DFT results

Calculations on ruthenium diantimonide (#205) with r²SCAN+rVV10 yield a cell volume per atom of 22.1 Å3/atom. Experimentally, RuSb2 (Pnnm) has a volume of 21.05 Å³/atom (diffraction).
With r²SCAN, we obtain for Mn12Ta12C5 (#44) a theoretical E_gap of 0.00 eV.
Calculations on Zr3HfTh2Se6S6 (#2) with r²SCAN+rVV10 yield a formation energy per atom of -1.72 eV/atom.
Calculations on VGa2CuN4 (#17) with r²SCAN yield a formation energy per atom of -0.57 eV/atom.
Calculations on AlMn3As3 (#156) with r²SCAN+rVV10 yield a cell volume per atom of 21.0 Å3/atom.
Calculations on CrVF8 (P2) with r²SCAN+U+rVV10 yield a net magnetization of 0.00 Bohr magnetons per atom.
Calculations on BiRhScLi (#216) with PBEsol yield a bulk modulus B0 of 104 GPa.
Calculations on gallium phosphate (#215) with r²SCAN yield a net magnetization of 0.00 Bohr magnetons per atom.
With r²SCAN, we obtain for MgTi3O6 (R3) (no spin) a D_calc of 4.28 g/cm3, a cohesive energy per atom of 6.45 eV/atom and a D(EF) of 0.543 per eV per atom.
With r²SCAN+rVV10, we obtain for rock-salt LaAs (Fm-3m) an energy of the decomposition reaction yielding solid As of 3.67 eV per As atom.
With r²SCAN, we obtain for Pt3CuIn2 (P6/mmm) a bulk modulus B0 of 142 GPa.
Calculations on RhPtCa2F8 (#12) with HSE06 yield a net magnetization of 0.00 Bohr magnetons per atom.
Calculations on hexagonal Laves phase Fe2Ta (double counting: fixed, bands: pbesol, kelvin: 600) with PBEsol+DMFT at 600 K with a fixed double counting yield a spectral weight on magnetic ions normalised to the total at the poorer edge of the DMFT energy gap, assigned 0 if there is no gap or a broad band sets it of 0.00 %.
With r²SCAN+rVV10, we obtain for Bi2CdMg2 (#164) a bulk modulus B0 of 43 GPa.
With DD-r²SCANH with spin-orbit coupling, we obtain for Mg2NbN3 (Cmc21) a DD-r2SCANH minimum direct gap minus fundamental gap of 0.16 eV.
With r²SCAN, we obtain for Mn2Ti4C (#227) a cell volume per atom of 14.0 Å3/atom.
Calculations on Fe10Zn6S21 (#1) with r²SCAN yield a formation energy per atom of -0.63 eV/atom.
Calculations on WYBa3As5 (#2) with r²SCAN yield a cell volume per atom of 31.4 Å3/atom.
Calculations on IrTi3Sc2O12 (#150) with r²SCAN+U yield a bulk modulus B0 of 187 GPa.
With r²SCAN, we obtain for Co5Ni (P-3m1) a cell volume per atom of 10.9 Å3/atom.
With r²SCAN+rVV10, we obtain for CrIn2Te6 (#164) a formation energy per atom of -0.20 eV/atom.
With r²SCAN+rVV10, we obtain for Ti2SiO6 (#82) a D_calc of 3.19 g/cm3, a formation energy with respect to competing phases of 46 meV per atom and a cohesive energy per atom of 6.75 eV/atom.
Calculations on Be2MgH6 (#4) with r²SCANh yield a formation energy per atom of -0.15 eV/atom.
With r²SCAN, we obtain for CrGe2 (Pnma) a bulk modulus B0 of 78 GPa.
With r²SCAN, we obtain for PdNiO3 (010) (#65) (remark: perhaps lowered by a distortion) a surface energy of 1.82 J m-2.
Calculations on C2SO4F4 (111) (#14) with r²SCAN+rVV10 yield a surface energy of 0.12 J m-2.
With r²SCAN, we obtain for nickeline (nickel arsenide) (#194) an energy released in the reaction with solid sulfur of 0.64 eV per S atom and a first-step mass gain due to S uptake of 12.0 %.
With HSE06, we obtain for VThO4 (#141) a Young's modulus calculated with HSE06 of 139 GPa, a modulus of rigidity from HSE06 of 51 GPa and a B of 166 GPa.
With r²SCAN, we obtain for Ru2NdO5 (#55) a formation energy per atom of -1.85 eV/atom.
With r²SCAN, we obtain for FeThY2C3 (112) (#123) a work function Φ of 2.71 eV.
With r²SCAN, we obtain for InIrO (P1) a D_calc of 11.90 g/cm3, a formation energy with respect to competing phases of 77 meV per atom, a cohesive energy per atom of 5.12 eV/atom and a D(EF) of 0.30 per eV per atom.
Calculations on Au2RuMoO6 (Pm) with r²SCAN yield a cell volume per atom of 15.7 Å3/atom.